First-principles data

Within SOGGA, BiInS3 (space group No. 62) (remark: doubtful) is found to have a harmonic average of the effective mass of holes over crystal directions of 0.756 m_e.
zinc-blende CdS (space group No. 216) (+2% uniaxial strain along [001], other dimensions held) was studied in HISS, where its computed lowest direct band-gap energy E_dir equals 2.496 eV. As measured, unstrained CdS (cubic, F-43m) has a band gap of 2.5 eV (298 K).
Au3BiKNa2Sb (space group No. 160) was studied in LDA, where its formation enthalpy equals -0.36 eV/atom.
Ba2CaSe3 (space group No. 164) was studied in HSE06, where its computed lowest direct band-gap energy E_dir equals 3.252 eV.
Within LDA, NaCl-type AlP is found to have an electronic DOS in a window of about ±0.2 eV centered on the Fermi energy of 0.330 states/eV per atom, a mean carrier speed at the Fermi energy of 6.705 10⁵ m/s and an energy difference ΔE with respect to the zincblende phase of 218.9 meV atom⁻¹.
Mn4ScTi (space group No. 216) (-2% biaxial strain in the (111) plane) was studied in PBEsol, where its atomic volume equals 12.6 Å³ per atom.
Within r2SCAN+rVV10, c-BN is found to have a D_calc of 3.513 g/cc, a nearest-neighbor distance averaged over all atoms of 1.562 angstrom, an a of 3.607 angstrom and a shortest interatomic distance involving B of 1.562 angstrom. In the lab, BN (F-43m) shows a density of 3.487 g/cm³ (c-BN, 298 K) and a = 3.62 Å (zincblende, 298 K).
NiTe5 (space group Cmmm) (at 1.5 GPa) was studied in LDA, where its computed band gap equals 0.00 eV.
Within SevenNet-0 (machine-learned potential), NaBaAgPbSe4 (space group I-4) is found to have a formation enthalpy of -0.85 eV/atom.
AlCu (space group No. 191) (-2.4% uniaxial strain along [1-100]) was studied in TM, where its atomic volume equals 14.5 Å³ per atom. In experiments on unstrained AlCu (C2/m), the volume is 14.03 Å³/atom (diffraction).
Within PBEsol, Al5As4Ga3P4 (space group No. 160) is found to have an atomic volume of 21.5 Å³ per atom.
Ba2O6TiZr (space group No. 225) (-1.5% uniaxial strain along [111]) was studied in PBEsol, where its ε(0) equals 101.3.
CoF6Na (space group No. 148) was studied in CHGNet 0.3.0 (machine-learned potential), where its atomic volume equals 14.0 Å³ per atom.
Within PBEsol, HgS2Sn (space group No. 164) (remark: doubtful: the gap is so narrow that the bands may be crossed or inverted) is found to have a computed band gap of 0.12 eV.
Within r2SCAN-L, Bi2Sc3Se (space group No. 71) is found to have an electronic DOS in a window of about ±0.2 eV centered on the Fermi energy of 0.449 states/eV per atom.
B19 AuTi martensite was studied in PBEsol, where its atomic volume equals 16.2 Å³ per atom. In the lab, AuTi (Pm-3m) shows a volume of 17.23 Å³/atom (diffraction).
Within vdW-DF3-opt1, BaPtSrZn (space group No. 160) is found to have an electronic DOS in a window of about ±0.2 eV centered on the Fermi energy of 0.691 states/eV per atom.
Within LDA, WSnPtS6 (space group Cm) (remark: doubtful) is found to have an electronic DOS in a window of about ±0.2 eV centered on the Fermi energy of 0.360 states/eV per atom.
Within MACE-MPA-0 (machine-learned potential), BaIrNiGa (space group R3m) is found to have a min. optical phonon freq. at Γ (imag. as negative) of 43.82 cm^-1.
Within HSEsol, Ag2CO3 (space group No. 11) is found to have an atomic volume of 12.5 Å³ per atom. In the lab, it shows a volume of 12.57 Å³/atom (diffraction).
CdMg3S3Se (space group No. 8) was studied in r2SCAN+D3(BJ) (remark: doubtful: it includes the strain energy of another functional's geometry), where its formation enthalpy equals -1.44 eV/atom.
MoO4Sn (space group No. 198) was studied in r2SCAN, where its ε(0) equals 16.3.
AlCaRhZr (space group No. 216) was studied in PBEsol, where its ν_H equals 0.325, its longitudinal wave velocity of the polycrystalline aggregate equals 5.279 km s⁻¹, its transverse elastic wave velocity in the polycrystal equals 2.687 km s⁻¹ and its Debye temperature from elastic constants equals 343.1 K.
Within WC, IrNb5 (space group No. 65) is found to have an electronic DOS in a window of about ±0.2 eV centered on the Fermi energy of 0.743 states/eV per atom.
Within HSE06+D3(BJ), ZrPb2S5Se (space group P3m1) is found to have a min. optical phonon freq. at Γ (imag. as negative) of 22.02 cm^-1.
AsGa2In2P3 (space group No. 160) was studied in SevenNet-0 (machine-learned potential) (remark: without LO-TO splitting), where its highest-frequency Γ mode without LO–TO splitting equals 404 cm^-1.
CdF6SrZn (space group No. 149) (+2% biaxial strain in the (0001) plane) was studied in PBEsol, where its computed band gap equals 4.08 eV.
C2GeSc6Si (space group No. 225) was studied in HSE03, where its computed band gap equals 0.00 eV.
Within HSE06, AuCaZn3 (space group No. 107) is found to have an atomic volume of 19.9 Å³ per atom.
Al5AsSb4 (space group No. 160) (+2% uniaxial strain along [1-100]) was studied in PBEsol, where its computed band gap equals 0.29 eV.
CaRh2Y (space group No. 65) was studied in BEEF-vdW, where its computed band gap equals 0.00 eV.
Within SCAN0, Br4HgPbTl2 (space group No. 12) (-2.25% biaxial strain in the (010) plane, other dimensions held) is found to have a computed lowest direct band-gap energy E_dir of 3.639 eV.